DFT results

When WS2 (P63/mmc) is calculated with DFT-LDA, the cell volume per atom is 17.1 Å^3/atom. Experimentally, WS2 (P63/mmc) has a volume of 17.68 Å³/atom (diffraction).
When TlBiSe2 (R-3m) (at 1.5 GPa) is calculated with LAK, the cell volume per atom is 31.2 Å^3/atom.
When 3R-MoSSe (R3m) is calculated with GFN1-xTB (tight binding) (remark: doubtful: it relaxed to a cell whose proportions differ from the given one's by over 8%), the cell volume per atom is 18.8 Å^3/atom.
When CdSnO3 (C2/m) is calculated with MACE-MPA-0 (machine-learned potential), the cell volume per atom is 14.5 Å^3/atom.
We ran vdW-DF-C09 on HfTi3N4 (Cmmm) and found that its cell volume per atom is 10.0 Å^3/atom.
We ran DFT-LDA on BaCaW2O8 (I-4) (-1% isotropic strain within the (001) plane) and found that its cell volume per atom is 14.0 Å^3/atom.
We ran GGA-PBE on PrRe2Fe6Ni4 (Immm) and found that its cell volume per atom is 13.3 Å^3/atom.
When Pb2ZrTiO6 (P4/mmm) (at 12 GPa) is calculated with DFT-LDA, the cell volume per atom is 12.1 Å^3/atom.